Computed values

CuMoO4-III [P-1]; r2SCAN; shear modulus G: 53 GPa; tensile modulus: 137 GPa
antifluorite Rh₂P, (110) surface plane; r2SCAN; surface energy σ: 1.85 J/m²
Zr₄CaO₉ [C2/m, #12]; r2SCAN; flatness of the minimum-surface-energy crystal shape: 1.03; surface area fraction of the dominant form on the equilibrium crystal shape: 24 %; average surface energy γ_avg of the Wulff particle: 1.07 J/m²; sphericity Ψ of the equilibrium particle shape: 0.89
MgHg8Zn7O16 [R-3m]; r2SCANh; enthalpy of formation: -1.04 eV/atom
Ga₂V₄CN [P-3m1, #164], (01-11) surface plane; r2SCAN; surface energy σ: 2.11 J/m²
alpha-Ta5Si3 [I4/mcm]; PBEsol; enthalpy of formation: -0.63 eV/atom; vs observed: formation enthalpy = -76 kcal/mol (298 K)
InI₂Br [P1, #1], (011) surface plane; r2SCAN+rVV10; surface energy σ: 0.18 J/m²
Ti4Rh3 [R-3], (14-50) surface; r2SCAN; surface energy σ: 1.92 J/m²
Fe3Al2Si3 [P-1]; r2SCAN; net spin moment: 0.00 μ_B/atom
Al₂Pt₂La [I4/mmm, #139], (001) surface plane; r2SCAN; surface energy σ: 1.45 J/m²
ε-Cu3Sb [Pmmn], (001) surface; r2SCAN; electron work function: 4.56 eV
Ti2TcAl [Fm-3m]; r2SCAN; computed band gap Eg: 0.00 eV
Ru3Ge [P4/mmm]; r2SCAN, harmonic; lowest Γ-point optical phonon frequency (r2SCAN, negative if imaginary): 142 cm^-1; largest vibrational wavenumber at the Brillouin-zone centre (r2SCAN, LO shift omitted): 252 cm^-1; r2SCAN minimum phonon frequency ω_min over cell-doubling modes (< 0 if imaginary): -32 cm^-1; wavenumber of the largest imaginary mode at the r²SCAN level (written as negative, 0 if absent): -32 cm^-1; max. phonon freq. (r2SCAN): 287 cm^-1
CuNdS₂ [P2₁/c, #14], neutral sulfur monovacancy, in the sulfur-rich limit; r2SCAN+rVV10; E_f: 3.64 eV
Zr2Ni2GaSb [I-42d]; r2SCAN+rVV10; E_form of the lowest-energy stoichiometric antisite pair: 0.15 eV
In₂SeS₂ [I4₁md, #109]; DD-r2SCANH with spin-orbit coupling; computed band gap Eg: 3.35 eV
La2MgPtO6 [P21/c], (010) surface; r2SCAN; surface energy σ: 1.60 J/m²
tetragonal MoBaO₄, (101) surface plane; r2SCAN; surface energy σ: 0.54 J/m²
In₅CdO₈ [F-43m, #216]; r2SCAN; net spin moment: 0.00 μ_B/atom
Au₃Pd₇Mn₂ [Fmmm, #69]; r2SCAN; enthalpy of formation: -0.29 eV/atom
ordered Zr₀.₅Ti₀.₅Co₂ [F-43m, #216]; r2SCAN; density: 7.83 g/cm³; ΔE vs. competing phases: 63 meV per atom; cohesive energy: 5.10 eV/atom; DOS at EF: 0.62 per eV per atom
Bi₁₀Te₃ [R-3m, #166]; r2SCAN+rVV10; shear modulus G: 18 GPa; tensile modulus: 46 GPa
MgNa₂SiO₄ [Pc, #7]; r2SCAN; E_form of the lowest-energy stoichiometric antisite pair: 1.25 eV
Pb₂K₂O₃ [I2₁3, #199], (310) surface plane; r2SCAN+rVV10; surface energy σ: 0.58 J/m²
Ga₈Ir₄Sc₃ [Fm-3m, #225], (110) surface plane; r2SCAN; surface energy σ: 1.44 J/m²
CuIn3Sb2Te2 [P-4m2]; PBEsol; volume: 32.1 Å³ per atom
WTbSrKO₆ [F-43m, #216]; r2SCAN; volume: 14.3 Å³ per atom
SmKGeSe₄ [P2₁, #4]; r2SCAN+rVV10; volume: 28.5 Å³ per atom; vs observed: volume = 28.80 Å³/atom (298 K, diffraction)
ordered Hg₀.₅Cd₀.₅Te [R3m, #160]; HSE06+D3; net spin moment: 0.00 μ_B/atom
SrCaHf7O16 [R3]; r2SCAN; net spin moment: 0.00 μ_B/atom
MgIn7Si4F24 [P-43m]; PBE0; enthalpy of formation: -2.63 eV/atom
ordered UGa₀.₅Al₁.₅ [R-3m, #166]; r2SCAN; largest site-resolved magnetic moment: 2.12 μB; magnetisation μ0M: 0.00 T; magnitude of the spin polarisation P at the Fermi energy: 0.00 %; FM stabilisation energy against the most favourable competing order: -19 meV per magnetic atom